When WNb (#227) (in the unit cell of TaNb) is calculated with HSE06, the computed electronic band gap is 0.00 eV.
We ran r2SCAN on SnSi4C5 (#44) and found that its lattice parameter along the a axis is 3.166 Å, its unit-cell parameter b is 15.91 Å, its unit-cell edge length c is 4.490 Å, its crystallographic density D_x is 4.274 g/cm3 and its average nearest-neighbor distance ⟨d_NN⟩ is 1.904 Å.
We ran r2SCAN on Mg3Hf4Zr2 (#2) (at p = 1 GPa) and found that its lattice parameter along the a axis is 5.533 Å, its unit-cell parameter b is 5.535 Å, its unit-cell edge length c is 7.877 Å, its crystallographic density D_x is 7.918 g/cm3, its average nearest-neighbor distance ⟨d_NN⟩ is 3.078 Å and its shortest Mg nearest-neighbour distance is 3.183 Å.
We ran GFN1-xTB (tight binding) on 3R-tungsten(IV) sulfide ((0001)-plane biaxial strain: +1.5%) (remark: doubtful: it relaxed to a cell whose proportions differ from the given one's by over 8%) and found that its volume per atom is 17.4 Å3/atom. In the lab, unstrained WS2 (R3m) shows a volume of 17.74 Å³/atom (diffraction).
When PdCu2 (C2/m) (-1.2% uniaxial strain along [100]) is calculated with r2SCAN, the computed electronic band gap is 0.00 eV.
When calcium dichloride (#164) is calculated with PET-OMat-S+D3(BJ) (machine-learned potential), the mean κ_lat (T = 300 K) is 4.332 W/(m K), the phonon thermal conductivity perpendicular to the c-axis at 300 K is 5.958 W/(m K), the c-axis κ_lat at 300 K is 1.079 W/(m K) and the κ_l,avg (300 K, no isotope scattering) is 4.397 W/(m K). Measurements on CaCl2 (Pnnm) find a thermal conductivity of 0.04 W/(cm K).
We ran vdW-DF2 on CuCdZnO3 (#164) and found that its electronic DOS in a window of about ±0.4 eV centered on the Fermi energy is 0.441 states/eV per atom, its spin polarization near the Fermi level is -66.45 % and its largest atomic spin magnetic moment is 0.545 μ_B.
We ran HSE06 on HgBe4Se2Te3 (R3m) and found that its m_e* is 0.44 m₀.